First-principles data

Q: What does DFT (PBE) give for BaSeO₄ (space group No. 62)?
A: The volume is 16.6 Å³/atom.
Experiment gives it a volume of 15.63 Å³/atom (293 K, diffraction).